[r²SCAN] IrO2 [P42/mnm, #136]: volume = 10.6 Å³ per atom [expt.: volume = 10.68 Å³/atom (diffraction)]
[r²SCAN] Ti [P6/mmm]: volume = 17.0 Å³ per atom [expt.: Ti (P63/mmc): volume = 17.66 Å³/atom (diffraction)]
[DFT-LDA] TaSiC2 [P3m1, #156]: volume = 12.0 Å³ per atom
[GFN1-xTB (tight binding)] fcc Ir, biaxial ε∥ = -1.5%, (001) plane: volume = 15.0 Å³ per atom [expt.: unstrained Ir (Fm-3m): volume = 14.15 Å³/atom (diffraction)]
[GGA-PBEsol] Al3Cu [I4/mmm, #139]: volume = 14.8 Å³ per atom
[DFT-LDA] B2 HgCa: volume = 24.5 Å³ per atom
[MACE-MPA-0 (machine-learned potential)] rock-salt ScSb [Fm-3m]: volume = 25.6 Å³ per atom [expt.: volume = 25.14 Å³/atom (diffraction)]
[GGA-PBE] phi-In2Ag [I4/mcm, #140], at 4 GPa: volume = 22.2 Å³ per atom [expt.: In2Ag (I4/mcm) at ambient pressure: volume = 22.17 Å³/atom (diffraction)]
[r²SCAN] NiLa [Cmcm, #63]: volume = 22.7 Å³ per atom
[MACE-MPA-0 (machine-learned potential)] B2 OsZr: volume = 17.8 Å³ per atom [expt.: volume = 17.37 Å³/atom (diffraction)]
[GGA-PBEsol] SnKSb [P63mc, #186]: volume = 35.8 Å³ per atom [expt.: volume = 35.89 Å³/atom (diffraction)]
[GGA-PBEsol] rock-salt NbC, [110] axis strained uniaxially by +2.4%: volume = 11.2 Å³ per atom [expt.: unstrained NbC (Fm-3m): volume = 11.16 Å³/atom (diffraction)]
[PET-OMat-S (machine-learned potential)] Mg2SrSb2 [P-3m1, #164]: volume = 30.8 Å³ per atom [expt.: volume = 29.96 Å³/atom (diffraction)]
[PET-OMAD-S (machine-learned potential)] Al2OsCo [P4/mmm, #123]: volume = 12.5 Å³ per atom
[GFN1-xTB (tight binding)] 2H-SiC, biaxial ε∥ = +1.5%, (0001) plane: volume = 11.6 Å³ per atom [expt.: unstrained SiC (P63mc): volume = 10.34 Å³/atom (diffraction)]
[GFN1-xTB (tight binding)] wurtzite GaN: volume = 13.0 Å³ per atom [expt.: volume = 11.52 Å³/atom (diffraction)]
[GFN1-xTB (tight binding)] Al2PAs [P3m1], +1.2% biaxial strain in the (0001) plane: volume = 21.8 Å³ per atom
[GFN1-xTB (tight binding)] cubic BAs [F-43m, #216], biaxial ε∥ = -2.4%, (111) plane: volume = 12.5 Å³ per atom [expt.: unstrained BAs (F-43m): volume = 13.63 Å³/atom (diffraction)]
[PET-MAD-S 1.6 (machine-learned potential)] α-quartz SiO2 [P3121], +3.6% uniaxial strain along [0001]: volume = 13.0 Å³ per atom [expt.: unstrained SiO2 (P3121): volume = 12.62 Å³/atom (diffraction)]
[PET-MAD-S 1.6 (machine-learned potential)] Bi2Mg2Ca [P-3m1, #164]: volume = 30.4 Å³ per atom [expt.: volume = 29.57 Å³/atom (173 K, diffraction)]
[GGA-PBEsol] aurostibite (AuSb2), at 2 GPa: volume = 24.2 Å³ per atom [expt.: AuSb2 (Pa-3) at ambient pressure: volume = 24.60 Å³/atom (diffraction)]
[PET-OMat-S (machine-learned potential)] Al3AgPtCo [P4mm, #99]: volume = 14.3 Å³ per atom
[PET-OMat-S (machine-learned potential)] ZrHf2CN2 [P-3m1, #164]: volume = 12.1 Å³ per atom
[r²SCAN] AlRu2Ti [P4/mmm, #123]: volume = 13.8 Å³ per atom
[PW91] AlBNP [P3m1, #156], biaxial ε∥ = +1.6%, (0001) plane: volume = 12.1 Å³ per atom
[GGA-PBE] Pd7Li [Fm-3m, #225]: volume = 15.0 Å³ per atom
[GGA-PBE] AgMo3 [Pm-3m, #221]: volume = 15.9 Å³ per atom
[GGA-PBEsol] AlB2-type ScB2 [P6/mmm]: volume = 9.9 Å³ per atom [expt.: volume = 10.08 Å³/atom (diffraction)]
[DFT-LDA] B2 AlRh [Pm-3m, #221]: volume = 12.9 Å³ per atom
[PET-OMAD-S (machine-learned potential)] ordered Ba0.75Sr0.25S [Pm-3m, #221]: volume = 30.7 Å³ per atom
[PET-MAD-S 1.6 (machine-learned potential)] zinc-blende CdS [F-43m], at 0.5 GPa: volume = 25.2 Å³ per atom [expt.: CdS (F-43m) at ambient pressure: volume = 24.81 Å³/atom (diffraction)]
[MACE-MPA-0 (machine-learned potential)] InAlP2 [P3m1], +1.6% biaxial strain in the (0001) plane: volume = 24.1 Å³ per atom